First-principles data

Crystal & Space group & Theory & Remark & Atomic volume [A^3/atom] & experimental value \\
\hline
Ta3NbN4O4 & P1, #1 & SevenNet-l3i5+D3(BJ) (machine-learned potential) & - & 13.7 & - \\
GaAl3B2As6 & P1 & DFT (PBE) & - & 20.2 & - \\
MgCdGa4O8 (magnesium cadmium gallium oxide) & F-43m, #216 & SevenNet-l3i5 (machine-learned potential) & - & 11.4 & - \\
Al4P3Sb & Cm, #8 & PET-OMat-S (machine-learned potential) & - & 22.9 & - \\
BiSbSTe2 & Cm, #8 & r2SCAN+rVV10 & - & 30.9 & - \\
WAu intermetallic & Pm-3m, #221 & DFT (PBE) & - & 16.9 & - \\
alpha-germanium telluride & R3m, #160 & r2SCAN meta-GGA & - & 28.0 & GeTe (Fm-3m): volume 27.16 Å³/atom (diffraction) \\
HfMoSi (hafnium molybdenum silicide) & Pnma, #62 & PET-OMAD-S (machine-learned potential) & - & 16.2 & - \\
TaW3 & Fm-3m & PET-MAD-S 1.6 (machine-learned potential) & - & 16.4 & - \\
HfZrCN & R3m, #160 & DFT (PBEsol) & - & 12.1 & - \\
B2 CoFe & - & DFT (PBEsol) & - & 11.0 & volume 11.66 Å³/atom (diffraction) \\
YAg3AuIn & R3m & PET-OMat-S (machine-learned potential) & - & 20.6 & - \\
Hf3Ti3Cr2N8 (hafnium titanium chromium nitride) & Immm, #71 & r2SCAN meta-GGA & - & 10.3 & - \\
NiPt3Pd2Au2 & Fmm2 & EAM (force field) & - & 14.9 & - \\
CaPd2As2 & I4/mmm & DFT (PBEsol) & - & 18.6 & - \\
hcp palladium & - & BLYP & - & 16.4 & Pd (Fm-3m): volume 14.75 Å³/atom (diffraction) \\
InAl2BSb4 & R3m & SevenNet-0 (machine-learned potential) & - & 28.2 & - \\
PbSrTi2O6 (lead strontium titanium oxide) & P4/mmm, #123 & r2SCAN meta-GGA & - & 12.1 & - \\
AgAsO2 & C2, #5 & DFT (PBEsol) & - & 16.2 & - \\
BePbAs2 (beryllium lead arsenide) & R3m, #160 & PET-OMAD-S (machine-learned potential) & - & 23.0 & - \\
TaWMo intermetallic & Fmm2, #42 & PET-OMat-S (machine-learned potential) & - & 16.6 & - \\
sodium zinc antimonide (NaZnSb) & P4/nmm, #129 & DFT (PBE) & - & 24.9 & volume 24.61 Å³/atom (diffraction) \\
PtPdSi (platinum palladium silicide) & I-4m2, #119 & PET-OMAD-S (machine-learned potential) & doubtful & 15.1 & - \\
SnGe2 & P-3m1 & PET-MAD-S 1.6 (machine-learned potential) & - & 27.2 & - \\
Nb2AsP & Pc, #7 & SevenNet-0 (machine-learned potential) & - & 17.1 & - \\
GeSiO4 & Pmn2_1, #31 & rigid-ion Morse (force field) & - & 8.9 & - \\
In3GaSe3S & Pm, #6 & PBE+D3(BJ) & - & 27.3 & - \\
Na3AgC2O6 & P-6m2, #187 & MACE-MPA-0+D3(BJ) (machine-learned potential) & - & 12.6 & - \\
InAl5N6 (indium aluminum nitride) & C2/m, #12 & DFT (PBE) & - & 9.3 & - \\
LaThW2B8 (lanthanum thorium tungsten boride) & Amm2, #38 & PET-MAD-S 1.6 (machine-learned potential) & - & 11.3 & - \\
LaNiSi2 & Cmcm & DFT (PBEsol) & - & 17.5 & - \\
HfZrV4H8 (hafnium zirconium vanadium hydride) & I-4, #82 & BLYP & - & 8.6 & - \\